{"formula": "PdSe2 (palladium selenide)", "sg": "Pa-3, no. 205", "case": "(0 0 1)-oriented surface, 12.5 Å thin film", "xc": "PBE", "E_vac − E_F [eV]": 4.9, "measured": "PdSe2 (puckered pentagonal layered, Pbca): work function 4.88 eV (film, 20 layers, Kelvin probe force microscopy)"}
{"formula": "YN (yttrium nitride)", "case": "(001)-oriented film, approx. thickness 12 Å, La instead of the outermost Y", "xc": "LDA", "E_vac − E_F [eV]": 2.2}
{"formula": "Y2C2IBr", "case": "S substituting for Br in a sheet, 1 in 4", "xc": "r2SCAN", "remark": "doubtful", "E_vac − E_F [eV]": 4.1}
{"formula": "CsCl-type HfRu", "case": "(1 1 0)-oriented surface, 6.8 Å thin film", "xc": "vdW-DF-cx", "E_vac − E_F [eV]": 4.2}
{"formula": "NiTi intermetallic", "sg": "P21/m, no. 11", "case": "(0 1 0)-oriented surface, 9.9 Å thin film", "xc": "r2SCAN+rVV10", "E_vac − E_F [eV]": 4.5}
{"formula": "Hf2CO", "sg": "R-3m, no. 166", "case": "(10-10)-oriented surface, 3.7 Å thin film", "xc": "PBE", "E_vac − E_F [eV]": 3.1}
{"formula": "Cs2TaCl6 (cesium tantalum chloride)", "sg": "Fm-3m, no. 225", "case": "(1 1 1)-oriented surface, 12.3 Å thin film", "xc": "PBE", "E_vac − E_F [eV]": 3.2}
{"formula": "PtNiGe2 (platinum nickel germanide)", "sg": "Pmn21, no. 31", "case": "(1 0 0)-oriented surface, 3.6 Å thin film", "xc": "PBEsol", "E_vac − E_F [eV]": 5.0}